First-principles data

PBE gives Sc3In2N5 in C2/m (remark: doubtful: the differences between the cells may be largely numerical noise or rounding) an electron effective mass of 0.53 m_e.
HSE03 gives MgZnTe$_{2}$ in Cm a computed band gap of 1.94 eV.
PBE predicts that a sheet of SnGeO4 has a mean distance to the nearest neighbour of 1.980 Å, a height between the outermost atoms of 2.003 Å, a lattice constant a of 3.064 Å, a lattice constant b of 5.310 Å and a mean distance from the O site to its 3 nearest neighbours of 2.032 Å.
r²SCAN gives Mn$_{5}$NiSnGe in Amm2 (-1.5% [001] uniaxial strain, lateral dimensions fixed) a density of states within about 0.2 eV of the Fermi level of 0.705 states/eV per atom, a spin polarisation near the Fermi level of -30.57 % and a largest spin moment on one atom of 3.211 μB.
PBE predicts that GaAlO3 in R3m (-1.6% biaxial strain in the (11-20) plane) has an electron effective mass of 0.29 m_e.
PBEsol predicts that Ga3Al2P2Sb3 in Cm has a computed band gap of 0.34 eV.
PBEsol gives HfPtSi in F$\bar{4}$3m (with the lattice vectors of TiPtSi) a static dielectric constant of 17.6.
mBJ gives Sc3InN4 in Pm-3m a computed smallest direct gap of 1.706 eV.
MACE-MPA-0 (machine-learned potential) gives HfZrNb$_{2}$Si$_{8}$ in Imm2 a lowest optical phonon at the zone centre (negative if imaginary) of 99.99 cm⁻¹.
WC gives TaTi$_{3}$Si$_{4}$ in Pmmm a density of states within about 0.2 eV of the Fermi level of 0.580 states/eV per atom.
PBEsol gives Co$_{3}$Si in P6$_{3}$/mmc (spin-paired calculation) a volume of 10.1 Å³/atom.
revPBE+D3(BJ) predicts that Al$_{4}$Se$_{3}$S in P3m1 ((0001) biaxial strain, ε = +3%) has a hole mass (harmonic mean over directions) of 0.394 m_e, an energy relative to the unstrained cell of 14.10 meV/atom and a mean in-plane stress, positive in tension of 3.280 GPa.
GFN1-xTB (tight binding) predicts that PbSi$_{11}$ in P3m1 has a volume of 23.4 Å³/atom.
PBEsol predicts that Co$_{5}$Ge$_{2}$Si$_{3}$ in P4/mmm (+2.25% equibiaxial strain in (001), other strain components zero) has a density of states within about 0.2 eV of the Fermi level of 0.687 states/eV per atom, a spin polarisation near the Fermi level of -29.40 %, a largest spin moment on one atom of 0.599 μB, an energy relative to the unstrained cell of 14.54 meV/atom and a mean in-plane stress, positive in tension of 8.635 GPa.
PBE gives GaAlNP in Pm (remark: doubtful: it includes the strain energy of another functional's geometry) a formation energy of -0.39 eV/atom.
In the lab, Au (Fm-3m) shows a bulk modulus of 165 GPa. PBE predicts that Au in Fm-3m has a bulk modulus of 141 GPa.
MACE-MPA-0 (machine-learned potential) predicts that LiCo$_{2}$AlO$_{4}$ in C2/m (remark: without LO-TO splitting) has a highest zone-center phonon of 567 cm-1.
Experimentally, ZrO2 (monoclinic, P21/c) has a highest zone-centre phonon of 753 cm⁻¹ (powder, Raman spectroscopy). PBE predicts that cubic ZrO$_{2}$ (remark: without LO-TO splitting) has a highest zone-center phonon of 551 cm-1.
PBE gives OsSe$_{2}$ in Pnnm a computed band gap of 0.35 eV.
PET-OMat-S+D3(BJ) (machine-learned potential) gives MgMnTe$_{2}$ in P3m1 (with the lattice vectors of MgZnTe$_{2}$) (remark: without LO-TO splitting) a highest zone-center phonon of 273 cm-1.
PET-OMat-S (machine-learned potential) predicts that filled skutterudite NaCo4Sb12 has a formation energy of -0.19 eV/atom.
PBE gives K2NaCl3 in P-3m1 (P-3m1 order with 17% unlike pairs) a formation energy of -1.92 eV/atom.
HSE06@PBE predicts that ZrSnS3Se in P3m1 (-0.75% uniaxial strain along [1-100]) has a computed smallest direct gap of 2.186 eV.
As measured, unstrained FeSO4 (Pnma) has a volume of 11.81 Å³/atom (293 K, diffraction). MACE-MPA-0 (machine-learned potential) predicts that FeSO4 in Pnma (+1% uniaxial strain along [001]) has a volume of 12.6 Å³/atom.
PBEsol gives Mg$_{4}$Zn$_{3}$O$_{7}$ in Cm (-3% axial strain in the [001] direction) a hole mass (harmonic mean over directions) of 1.332 m_e, an energy relative to the unstrained cell of 7.760 meV/atom and a uniaxial stress, positive in tension of -8.407 GPa.
PBEsol gives CsPbI$_{2}$Br in P4/mmm (at 2 GPa) a computed band gap of 0.86 eV.
r²SCAN predicts that SrCaZr2O6 in Imm2 has a volume of 13.6 Å³/atom.
PBEsol gives Hf$_{2}$ZrGe$_{2}$O$_{10}$ in R3m a hole mass (harmonic mean over directions) of 1.548 m_e.
PBE+D3(BJ) predicts that WSSe in P$\bar{3}$m1 (P$\bar{3}$m1-ordered, unlike-pair fraction 0%) has a volume of 18.6 Å³/atom.
HSE06 gives Ge$_{2}$Sc$_{2}$Te$_{5}$ in P$\bar{3}$m1 ((0001) biaxial strain, ε = +2%) a computed smallest direct gap of 1.031 eV.
In the lab, unstrained CdSnO3 (ilmenite, R-3) shows a band gap of 3.07 eV. PBEsol gives ilmenite CdSnO$_{3}$ (+1.5% axial strain in the [0001] direction) a computed band gap of 1.20 eV.
When unstrained AlN (P63mc) is measured, the electronic permittivity is 4.6. PBE gives wurtzite AlN in P63mc (+2% biaxial strain in the (0001) plane, other dimensions held) a lowest optical phonon at the zone centre (negative if imaginary) of 239.8 cm⁻¹ and a mean electronic relative permittivity of 4.647.